Simulation summary

BaRuSbO6 (P312), H_i^×, 27-atom cell by B3PW91 (remark: doubtful) -> computed widest gap near the Fermi level 1.283 eV, computed gap between filled and empty levels 1.283 eV
lithium metatantalate (P-1), S_O (site 2 of 3), 1 in 18 by r2SCAN0 -> computed widest gap near the Fermi level 5.775 eV, computed gap between filled and empty levels 5.775 eV [expt.: undoped LiTaO3 (R3c): band gap 4.71 eV (UV absorption edge)]